Calculated properties

Crystal	Symmetry	Case	Method	Cell volume per atom [Å³/atom]	experiment
Ru-Co-Pt-Ni compound RuCoPtNi	P4mm	-	DFT-PBEsol	12.3	-
SnSi2O6	C222	at 2.5 GPa	DFT (LDA)	15.4	-
GaWN2 (gallium tungsten nitride)	P63/mmc	-	SevenNet-l3i5 (machine-learned potential)	10.7	-
GeSi2C3	P3m1	-	rev-vdW-DF2	11.7	-
hafnium germanate	Cmmm	-1.5% biaxial strain in the (001) plane	DFT (LDA)	10.5	unstrained HfGeO4 (I41/a): volume 10.34 Å³/atom (diffraction)
Cd4Zn2SSe5	P3m1	-1.5% biaxial strain in the (0001) plane	Stillinger-Weber (force field)	24.9	-
YAH (yttrium orthoaluminate)	-	-	DFT-PBEsol	11.7	volume 12.34 Å³/atom (diffraction)
Ag-Al compound AgAl3	C2/m	started as P-1	MACE-MPA-0 (machine-learned potential)	16.6	-